Computed values

1. WSTe (Imm2), nanosheet, 2 layers thick: HISS theoretical minimum direct energy gap 1.718 eV, mh* (harmonic average over directions) 2.128 m0
2. LaCaSe2 (001) (I4_1/amd), 17.8 Å thick: DFT-LDA (remark: doubtful: it includes the strain energy of another functional's geometry) surface energy γ 0.59 J m-2
3. HfZr2TiS8 (C222): rMS-RPBEl E_form -1.31 eV atom⁻¹
4. Co2B (I4/mcm): r2SCAN meta-GGA net magnetization 0.88 μ_B/atom; vs measured: saturation moment per atom = 0.507 μB (Al2Cu type, bulk magnetic measurements)
5. Zn3NbZr4 (P4/mmm), Na(Zr) defect (next to 4 Nb, 4 Zn and 6 Zr), doped with 6.25% sodium: GGA-PBEsol DOS within ~0.4 eV of EF 0.873 states/eV per atom
6. Ga4Rh3 (R-3m): HISS DOS within ~0.4 eV of EF 0.332 states/eV per atom
7. Sn2Co4ScGe4 (001) (I-42m), 4.1 Å thick: r2SCAN+rVV10 surface energy γ 1.76 J m-2
8. ordered CuIn0.5Al0.5S2 (I-42m): WC mh* (harmonic average over directions) 0.416 m0
9. Ti5Si3 (I4/mcm): rev-vdW-DF2 DOS within ~0.4 eV of EF 1.065 states/eV per atom
10. B5P2AsSb2 (100) (C2), 15.3 Å thick: PET-MAD-S 1.6 (machine-learned potential) surface energy γ 1.96 J m-2
11. Ni2ScB (P3_212), Cu(Ni) defect, sublattice concentration 1/18: HSE06 hybrid DFT theoretical energy of the lowest unoccupied state relative to the highest occupied state 0.000 eV
12. alpha-V2O5: GGA-PBEsol mean atomic volume 12.7 A^3/atom; vs measured: volume = 12.65 Å³/atom (diffraction)
13. AlInZnZr (Pmmm): BEEF-vdW DOS within ~0.4 eV of EF 0.286 states/eV per atom
14. Ac2CsF7 (100) (Cmmm), 7.8 Å thick: HSE06 hybrid DFT E_vac − E_VBM 8.71 eV
15. Hf3Si2 (P4/mbm), Ni(Hf) defect (4-fold site), sublattice concentration 1/18: HSE06 hybrid DFT (remark: doubtful: it includes the strain energy of another functional's geometry) substitutional energy 1.60 eV
16. AgY4 (I4/mmm), neutral Ag(i) defect, periodic cell with 25 atoms: GGA-PBEsol DOS within ~0.4 eV of EF 1.294 states/eV per atom
17. Al2NiSr (001) (Cmcm), 10.7 Å thick: HISS workfunction 3.80 eV
18. CrCoO4 (C2/c), Nb(Cr) defect, sublattice concentration 1/6: optPBE-vdW total magnetization of the cell 17 Bohr magnetons, maximum atom-resolved spin moment 2.499 Bohr magnetons
19. ordered Ba0.25Sr0.75ZrO3 (Pm), neutral V(Sr) defect (site 1 of 3), 40-atom cell, μi = μi(pure element): GAM (remark: doubtful: it includes the strain energy of another functional's geometry) energy of formation 7.48 eV
20. Cu3Sn (I4/mmm), neutral C interstitial, 32-atom cell, Sn-rich: HSE06 hybrid DFT (remark: doubtful: it includes the strain energy of another functional's geometry) energy of formation 3.86 eV
21. MoFe2 (10-10) (P6_3/mmc), 4.0 Å thick: HSEsol (remark: doubtful) workfunction 4.29 eV
22. Cs2GeSeTe (P2_1/m): GGA-PBEsol mh* (harmonic average over directions) 0.501 m0
23. ordered AlAs0.75Sb0.25 (Amm2), neutral V(Sb) defect, 48-atom cell, μi = μi(pure element): PET-OMAD-S (machine-learned potential) energy of formation 2.56 eV
24. AlFe4Hf (F-43m): PBEsol+DMFT maximum long-time d-shell magnetic moment in the paramagnetic phase 1.082 Bohr magnetons, instantaneous d-shell moment (maximum over sites) 2.043 Bohr magnetons